| compound | space group | case | functional | remark | result | observed |
|---|---|---|---|---|---|---|
| GeSi2O6 | C2, No. 5 | Ga_Si defect, 25% Ga doping | PBE0@PBE | - | computed maximum gap around the Fermi energy 5.395 eV; computed gap between the highest occupied and lowest unoccupied levels 0.813 eV; net spin magnetic moment per cell 1 μB; largest local spin magnetic moment μ_spin 0.142 μB | - |
| SnHfSi2O8 | I-4m2, No. 119 | - | DFT (PBE) | - | computed maximum gap around the Fermi energy 2.627 eV; computed gap between the highest occupied and lowest unoccupied levels 2.627 eV | - |
| Mg3S2Te | P3m1, No. 156 | Zn_Mg defect (next to 1 S and 3 Te), 1 out of 12 | HSE06@PBE | - | computed maximum gap around the Fermi energy 2.131 eV; computed gap between the highest occupied and lowest unoccupied levels 2.131 eV | - |
| Lu2TaNbO8 | P2 | neutral O vacancy (site 4 of 4), 24-atom cell | r2SCAN0 | - | computed maximum gap around the Fermi energy 3.428 eV; computed gap between the highest occupied and lowest unoccupied levels 2.570 eV | - |
| rock-salt LiBr | - | - | r2SCAN+D3(BJ) | - | computed maximum gap around the Fermi energy 5.928 eV; computed gap between the highest occupied and lowest unoccupied levels 5.928 eV | band gap = 7.6 eV (NaCl structure) |
| GaAlO3 | R-3 | neutral Ga vacancy, 40-atom cell | DFT (PBEsol) | - | computed maximum gap around the Fermi energy 3.871 eV; computed gap between the highest occupied and lowest unoccupied levels 0.000 eV | GaAlO3 (alloy, R-3c): band gap = 6.45 eV (film, XPS energy-loss onset) |
| Cu2O | Pn-3m, No. 224 | - | WC | - | computed maximum gap around the Fermi energy 0.512 eV; computed gap between the highest occupied and lowest unoccupied levels 0.512 eV | band gap = 2.2 eV (0 K) |
| ordered Ge0.875Si0.125 | C2/m, No. 12 | - | GLLB-SC | - | computed maximum gap around the Fermi energy 0.428 eV; computed gap between the highest occupied and lowest unoccupied levels 0.428 eV | - |
| ordered Sc0.5In0.5N | P2/m, No. 10 | - | DFT-LDA | - | computed maximum gap around the Fermi energy 1.497 eV; computed gap between the highest occupied and lowest unoccupied levels 1.497 eV | - |
| ordered Ge0.75Si0.25O2 | Immm, No. 71 | V_O^{0} defect (site 3 of 3), 36-atom supercell | DFT (PBE) | - | computed maximum gap around the Fermi energy 1.490 eV; computed gap between the highest occupied and lowest unoccupied levels 1.490 eV | - |
| 8H-ZnS | - | V_S^{0} defect (site 3 of 4), 48-atom supercell | DFT (PBE) | - | computed maximum gap around the Fermi energy 2.080 eV; computed gap between the highest occupied and lowest unoccupied levels 2.080 eV | undoped ZnS (8H, P63mc): band gap = 3.83 eV |
| HCdOCl | P6_3mc, No. 186 | - | HSE06@PBE | - | computed maximum gap around the Fermi energy 3.909 eV; computed gap between the highest occupied and lowest unoccupied levels 3.909 eV | - |
| GeSi9 | Cm | neutral Ge-on-Si antisite (site 7 of 9), 30-atom cell | r2SCAN+rVV10 | - | computed maximum gap around the Fermi energy 0.880 eV; computed gap between the highest occupied and lowest unoccupied levels 0.880 eV | - |
| Bi2O2S | Fmmm, No. 69 | V_O^{0} defect, 25-atom supercell | HSE06 hybrid DFT | - | computed maximum gap around the Fermi energy 1.336 eV; computed gap between the highest occupied and lowest unoccupied levels 1.336 eV | - |
| ferroelectric NbLiO3 | - | N_O defect, 1 out of 24 | r2SCAN meta-GGA | - | computed maximum gap around the Fermi energy 1.603 eV; computed gap between the highest occupied and lowest unoccupied levels 1.142 eV | undoped NbLiO3 (ferroelectric, R3c): optical gap = 3.78 eV (direct, optical absorption) |
| Cu2ZnSnS4 | I-4 | - | PW91 | - | computed maximum gap around the Fermi energy 0.506 eV; computed gap between the highest occupied and lowest unoccupied levels 0.093 eV | - |
| Ge3Si3N8 | P-6 | - | DFT (PBEsol) | - | computed maximum gap around the Fermi energy 3.199 eV; computed gap between the highest occupied and lowest unoccupied levels 3.199 eV | - |
| Ga4Al4P3As5 | Pm | Sn substituting for Ga (site 4 of 4), 1 in 8 | DFT (PBE) | doubtful | computed maximum gap around the Fermi energy 0.719 eV | - |
| ordered Ge0.75Si0.25 | P3m1, No. 156 | Ge_Si^{0} defect, 36-atom supercell | HSE06 hybrid DFT | - | computed maximum gap around the Fermi energy 0.813 eV; computed gap between the highest occupied and lowest unoccupied levels 0.813 eV | - |
| ordered In0.75Ga0.25N | P-43m, No. 215 | Pb_In defect, 1 out of 12 | DFT (PBEsol) | - | computed maximum gap around the Fermi energy 0.371 eV; computed gap between the highest occupied and lowest unoccupied levels 0.000 eV | - |
| SiO2 | P1 | Ge substituting for Si (site 1 of 4), 1 in 8 | GLLB-SC | - | computed maximum gap around the Fermi energy 9.081 eV; computed gap between the highest occupied and lowest unoccupied levels 9.081 eV | undoped SiO2 (hexagonal, P3121): band gap = 8.9 eV (direct) |
| GaInPAs | P3m1, No. 156 | - | PBE0@PBE | - | computed maximum gap around the Fermi energy 1.553 eV; computed gap between the highest occupied and lowest unoccupied levels 1.553 eV | - |
| ZrSiC2 | P3m1, No. 156 | V_Si^{0} defect (site 2 of 2), 32-atom supercell | HSEsol | - | computed maximum gap around the Fermi energy 1.546 eV; computed gap between the highest occupied and lowest unoccupied levels 1.546 eV | - |
| chalcopyrite GaCuS2 | - | - | r2SCAN+rVV10 | - | computed maximum gap around the Fermi energy 1.282 eV; computed gap between the highest occupied and lowest unoccupied levels 1.282 eV | band gap = 2.43 eV (chalcopyrite, direct) |
| Mg4GeSiO8 | P3m1, No. 156 | - | HSE06@PBE | - | computed maximum gap around the Fermi energy 5.596 eV; computed gap between the highest occupied and lowest unoccupied levels 5.596 eV | - |
| SbVC2 | R3m, No. 160 | Sb_V^{0} defect, 28-atom supercell | DFT (PBE) | - | computed maximum gap around the Fermi energy 0.814 eV; computed gap between the highest occupied and lowest unoccupied levels 0.814 eV | - |
| TaAu3S2Te2 | Cmm2, No. 35 | Bi_S defect, -0.8% biaxial strain in the (010) plane (indexed on the ordered cell), 25% Bi doping | DFT-LDA | - | computed maximum gap around the Fermi energy 0.384 eV; computed gap between the highest occupied and lowest unoccupied levels 0.000 eV | - |
| Li2Si2O5 | P2 | V substituting for Si, 1 in 8 | r2SCAN meta-GGA | - | computed maximum gap around the Fermi energy 2.446 eV; computed gap between the highest occupied and lowest unoccupied levels 1.128 eV | - |
| Zn5MgO6 | R3, No. 146 | Cl_O defect (site 4 of 4), 8.33% Cl doping | DFT-LDA | - | computed maximum gap around the Fermi energy 0.981 eV; computed gap between the highest occupied and lowest unoccupied levels 0.000 eV | - |
| SiCO4 | P2 | - | r2SCAN0 | - | computed maximum gap around the Fermi energy 9.794 eV; computed gap between the highest occupied and lowest unoccupied levels 9.794 eV | - |
| B3PAs2 | Imm2, No. 44 | Ge_As defect, 1 out of 10 | GFN1-xTB (tight binding) | - | computed maximum gap around the Fermi energy 1.372 eV; computed gap between the highest occupied and lowest unoccupied levels 0.000 eV | - |
| MgRbBO3 | P6_3/mmc, No. 194 | - | HSE06@PBE | - | computed maximum gap around the Fermi energy 6.070 eV; computed gap between the highest occupied and lowest unoccupied levels 6.070 eV | - |